Calculated properties

(0001)-oriented HfMn6Sn6 surface (space group P6/mmm, hexagonal) by r²SCAN → electron work function 4.6 eV
TaPtAl (space group P63/mmc) by r²SCAN → E_f -0.7 eV atom⁻¹
2H-SiC (space group P63mc) by HSE06 → E_f -0.3 eV atom⁻¹; vs experiment: SiC (β, cubic, F-43m): formation enthalpy -65.3 kJ/mol (298 K)
WMoOsB (space group Cmc21) by r²SCAN → atomic volume 13 Å^3/atom
tetragonal LaVO4 by DD-r2SCANH with spin-orbit coupling → DD-r²SCANH direct–fundamental gap difference E_g,dir − E_g 0.04 eV
MoIr2 (space group Immm, orthorhombic) by r²SCAN → mean E_vac for a set of vacancies 2.57 eV
r-BN (space group R3m, rhombohedral) by HSE06 → calculated E_g 5.4 eV; vs experiment: optical gap 5.95 eV (3-layer polytype, 8 K, micro-photoluminescence)
La2OS2 (space group R-3m, rhombohedral), neutral vacancy on the S sublattice, in the sulfur-rich limit by r2SCAN+rVV10 → E_f 4.2 eV
(112)-oriented W5Si6 surface (space group I4/mmm, tetragonal) by r²SCAN → electron work function 4.7 eV
Fe9Ga (space group P4/m) by r²SCAN → calculated density 8.00 g/cm^3, signed distance to the hull of all other phases (positive above) 10 meV/atom, cohesive energy per atom 4.53 eV atom⁻¹, N(E_F) 0.58 per eV per atom
wurtzite AlAs by r2SCAN with spin-orbit coupling → r2SCAN VBM valley splitting 0.000 meV
Li5Ag3Sn4O12 (space group C2/m, monoclinic), Pd-for-Ag substitution by the study of a defect (r2SCAN+rVV10, along one configuration coordinate) → width of the acceptor-related luminescence band at room temperature 0.40 eV, total Huang-Rhys (HR) factor of the defect centre 4.6